{"formula": "LiNbO3-type lithium tantalate", "case": "neutral O vacancy defect, 40-atom supercell", "xc": "PBEsol", "avg. 1NN radial relaxation around the defect (+ outward, − inward) [Å]": 0.024, "max. displacement of host atoms [Å]": 0.114}
{"formula": "Ru4Ge3Si", "sg": "No. 146", "case": "Ga-on-Si substitution, site fraction 1/4", "xc": "PBE", "calculated occupied-unoccupied gap [eV]": 0.000}
{"formula": "AlBP2", "sg": "No. 12", "case": "(100) surface plane, 11.8 Å thick film", "xc": "PET-OMAD-S (machine-learned potential)", "γ_surf [J/m2]": 0.8}
{"formula": "α-tin monoxide", "case": "two-dimensional crystal, 1L nanosheet", "experiment": "SnO (P4/nmm): electron affinity 3.8 eV (printed film about 4 nm thick, UPS)", "xc": "PBE+rVV10L", "E_vac − E_CBM [eV]": 2.5}
{"formula": "Al6Cu2NiCo", "sg": "No. 156", "case": "(11-20) surface plane, 6.1 Å thick film", "xc": "r²SCAN", "remark": "doubtful: it includes the strain energy of another functional's geometry", "γ_surf [J/m2]": 1.7}
{"formula": "Rh2S3 (rhodium(III) sulfide)", "sg": "No. 167", "case": "(0001) surface plane, 7.9 Å thick film", "experiment": "bulk Rh2S3 (orthorhombic, Pbcn): band gap 0.8 eV (thermal gap)", "xc": "LAK", "calculated E_g^dir [eV]": 0.699}
{"formula": "CuPt-ordered Ga2PAs", "case": "(11-20) surface plane, 5.9 Å thick film", "experiment": "GaP0.5As0.5 (alloy, F-43m): smallest direct gap 2.04 eV (polycrystal, 1e+17 carriers per cm³, 300 K, electroreflectance)", "xc": "PBE0@PBE", "calculated E_g^dir [eV]": 1.822}
{"formula": "B4P3N", "sg": "Cm", "xc": "MACE-MPA-0 (machine-learned potential)", "E_form [eV atom⁻¹]": -0.3}
{"formula": "Ga6In6As2PSb9", "sg": "No. 1", "xc": "PET-MAD-S 1.6+D3(BJ) (machine-learned potential)", "bulk modulus B_0 [GPa]": 50}
{"formula": "InGaSeTe", "sg": "P3m1", "case": "sheet, 2 layers", "xc": "PBE+D3(BJ)", "calculated band gap E_g [eV]": 1.1}
{"formula": "AlNbO4", "sg": "Pbcn", "case": "(010) surface, 11.3 Å film", "xc": "SevenNet-0 (machine-learned potential)", "γ_surf [J/m2]": 1.0}
{"formula": "Bi2Te3 (bismuth telluride)", "sg": "No. 166", "case": "I-on-Te substitution (3-fold site), site fraction 1/21", "experiment": "undoped Bi2Te3 (rhombohedral tetradymite, R-3m): band gap 0.13 eV (earlier experiments)", "xc": "r2SCAN+D3(BJ)-ATM", "calculated largest energy gap near the Fermi level [eV]": 0.502, "calculated occupied-unoccupied gap [eV]": 0.000}
{"formula": "BaHfS3", "sg": "P3m1", "case": "(11-20) surface, 8.9 Å film", "xc": "PBE", "ionisation energy [eV]": 4.3}
{"formula": "Ti", "sg": "Fm-3m", "case": "(110) surface, 7.2 Å film", "xc": "rev-vdW-DF2", "density of electronic states g(E) within roughly 0.2 eV on either side of the Fermi level [states/eV per atom]": 1.615}
{"formula": "argutite (germanium dioxide)", "case": "neutral H interstitial defect, 24-atom cell, Ge-rich growth conditions", "xc": "LDA", "remark": "doubtful: it includes the strain energy of another functional's geometry", "E_f [eV]": 1.3}
{"formula": "CsRbBi2F8", "sg": "P2/m", "xc": "r²SCAN", "remark": "doubtful", "directionally averaged hole effective mass (harmonic mean) [m₀]": 2.103}
{"formula": "RuGe2", "sg": "No. 225", "xc": "PBEsol", "E_form [eV atom⁻¹]": 0.0}
{"formula": "Fe2NiAl3", "sg": "P-3m1", "xc": "PBE", "remark": "doubtful: it includes the strain energy of another functional's geometry", "E_form [eV atom⁻¹]": -0.4}
{"formula": "Mg3P2 (magnesium phosphide)", "sg": "No. 164", "experiment": "Mg3P2 (Pn-3m): volume 20.75 Å³/atom (diffraction)", "xc": "PBEsol", "mean atomic volume [Å³ per atom]": 19}
{"formula": "Ga5AlP2As4", "sg": "Pm", "xc": "PBE", "calculated largest energy gap near the Fermi level [eV]": 1.006, "calculated occupied-unoccupied gap [eV]": 1.006}
{"formula": "Ga2SeS", "sg": "No. 160", "case": "two-dimensional crystal, number of layers: 2", "xc": "PBE+D3(BJ)", "mean nearest-neighbour (NN) spacing [Å]": 2.419, "thickness t measured between outermost atomic centres [Å]": 12.60, "mean layer spacing [Å]": 7.851}
{"formula": "MgLi6Cl8", "sg": "No. 139", "case": "Co-on-Li substitution, site fraction 1/12", "xc": "PBEsol", "lattice parameter a [Å]": 7.162, "lattice constant c [Å]": 10.12, "⟨d_NN⟩ (dopant site, 6-fold coordination) [Å]": 2.476, "volume change per atom [%]": -1.169}
{"formula": "AlBN2", "case": "(11-20) film, about 7 Å thick, with P for the outermost N", "xc": "HSE06@PBE", "calculated band gap E_g [eV]": 2.8}
{"formula": "Li2SiO3 (lithium metasilicate)", "sg": "No. 36", "case": "(110) surface plane, 4.6 Å thick film", "xc": "LDA", "ionisation energy [eV]": 6.8}
{"formula": "Ta2NbN3", "sg": "P-62c", "xc": "PBEsol+SOC", "density of electronic states g(E) within roughly 0.4 eV on either side of the Fermi level [states/eV per atom]": 0.122}
{"formula": "alpha-quartz silica", "sg": "No. 154", "experiment": "formation enthalpy -910.6 kJ/mol (298.15 K, CODATA key value)", "xc": "PBE", "remark": "doubtful: it includes the strain energy of another functional's geometry", "E_form [eV atom⁻¹]": -2.8}
{"formula": "ThNi2P2", "sg": "P4/nmm", "case": "(100) surface, 6.1 Å film", "xc": "r²SCAN", "work function Φ [eV]": 4.0}
{"formula": "Nb3W2C2N3", "sg": "P3m1", "xc": "SevenNet-l3i5 (machine-learned potential)", "bulk modulus B_0 [GPa]": 343}
{"formula": "VWC2", "sg": "No. 25", "xc": "SCAN", "density of electronic states g(E) within roughly 0.4 eV on either side of the Fermi level [states/eV per atom]": 0.651}
{"formula": "GeSiO4", "sg": "P21", "xc": "PBEsol", "volumetric mass density [g/cm^3]": 3.088, "mean nearest-neighbour (NN) spacing [Å]": 1.665, "lattice parameter a [Å]": 4.999, "b-axis lattice constant [Å]": 5.037, "lattice constant c [Å]": 7.035, "β (conventional cell) [degrees]": 90.21}
{"formula": "Zr2GeSiO8", "sg": "I-4", "xc": "PBE", "E_form [eV atom⁻¹]": -2.8}
{"formula": "Al3GaN4", "sg": "No. 6", "case": "Cd-on-Al substitution (site 1 of 3), site fraction 1/12", "xc": "PBEsol", "ΔE_sub [eV]": 5.8}